PBE predicts that Ge3C in P3m1 (remark: doubtful: it includes the strain energy of another functional's geometry) has a ΔEf of 0.65 eV atom⁻¹.

AM05 gives molybdenum-site tantalum in C15 ZrMo2 in Fd-3m (substitution level 1/16) an electronic density of states near the Fermi level (within about 0.4 eV) of 0.628 states/eV per atom.

PBE gives YScInN3 in Imm2 a volume per atom of 13.1 Å3/atom.

PBEsol gives the (101) facet of Na2Au in I4/mcm (slab thickness = 11.0 Å) an electronic density of states near the Fermi level (within about 0.2 eV) of 0.311 states/eV per atom.

PBEsol predicts that the (11-20) surface of WC-type MoN in P-6m2 (4.3 Å film) has a workfunction of 4.14 eV. Measurements on MoN (phase not stated) find a work function of 5.33 eV (capacitor top electrode material).

PBE+D3(BJ) gives gallium-site zinc (next to 1 As and 3 Sb) in ordered Ga0.4Al0.6As0.8Sb0.2 in Cm (substitution level 1/6) (remark: doubtful: it includes the strain energy of another functional's geometry) an energy of substitution of 0.29 eV.

LDA predicts that germanium-site antimony (site 2 of 5) in ordered Si0.5Ge2.5N4 in Pm (Sb doping level: 20%) (remark: doubtful: the moment doesn't fit the electron count, so bands are partly filled on this k-mesh) has a net μ_spin per cell of 0.817 μ_B and a largest local spin magnetic moment μ_spin of 0.137 μ_B.

PBEsol gives ScIn4AlN6 in Pm a ΔH_mix relative to Sc5AlN6 (P2/m) and In5AlN6 (P2/m) of 24.50 meV/atom.

PBEsol predicts that Te substituting for Se in zinc-blende CdSe in F-43m (1 in 16) has a lattice parameter along the a axis of 6.115 angstrom, an average nearest-neighbor distance at the 4-coordinate dopant site of 2.779 angstrom and a ΔV_atom/V_atom of 1.248 %.

SevenNet-l3i5 (machine-learned potential) predicts that ordered Al0.25In0.75P0.5As0.5 in Fmm2 has a volume per atom of 26.5 Å3/atom.

PBEsol+D3 predicts that the (11-20) surface of In2PAs in R3m (4.2 Å film) (remark: doubtful: it includes the strain energy of another functional's geometry) has a surface energy of 0.64 J/m².

PBE+D3(BJ) predicts that a sheet of BiTeCl in P63mc (2 layers) has a ⟨dNN⟩ of 2.967 angstrom, a thickness d from the bottommost to the topmost atom of 9.704 angstrom and an average layer-to-layer distance of 6.298 angstrom.

LDA gives the (100) facet of SnCd2Te3 in I4/mmm (slab thickness = 8.8 Å) an electron affinity (EA) of 4.95 eV.

non-SCC DFTB+LJ (tight binding) predicts that C in R-3m has a computed highest occupied to lowest unoccupied eigenvalue gap of 0.083 eV.

PBEsol predicts that the (11-20) facet of ordered In0.2Ga0.8P0.6As0.4 in R3m (slab thickness = 4.0 Å) has a surface energy of 0.58 J/m².

TPSS gives the (100) facet of Al2GaAs3 in I-4m2 (slab thickness = 6.0 Å) a computed smallest valence-to-conduction band gap at the same k-point of 0.675 eV.

SevenNet-0 (machine-learned potential) gives Tl2ScAlF8 in I4/mmm a ΔEf of -3.10 eV atom⁻¹.

PBEsol predicts that the (100) facet of Ga2AlAs3 in Imm2 (slab thickness = 6.0 Å) has a computed smallest valence-to-conduction band gap at the same k-point of 0.743 eV.

PBEsol predicts that a neutral Cu interstitial in ZrPtSi in F-43m (24-atom cell, from the pure elements) has a formation enthalpy of 1.35 eV.

PBE gives rutile-type CrO2 an electronic density of states near the Fermi level (within about 0.2 eV) of 0.242 states/eV per atom, an electron spin polarization in an energy window around EF of 100 % and a largest local spin magnetic moment μ_spin of 2.105 μ_B.

PBE gives the (11-20) surface of CdZn4S5 in R3m (5.8 Å film) a computed smallest valence-to-conduction band gap at the same k-point of 2.620 eV. In experiments on CdZn4S5 (alloy, F-43m), the band gap is 3.25 eV (film, 190 nm, optical absorption).

PBEsol predicts that the (10-10) facet of AgLiCl2 in R-3m (slab thickness = 6.4 Å) has an IP of 5.92 eV.

WC predicts that ordered Cd0.25Mg0.5Zn0.25Se in P-42m has a volume per atom of 26.3 Å3/atom.

vdW-DF-C09 predicts that a neutral calcium monovacancy in SrCaAsI in Pmm2 (32-atom supercell, referenced to the pure elements) (remark: doubtful: it includes the strain energy of another functional's geometry) has a formation enthalpy of 2.55 eV.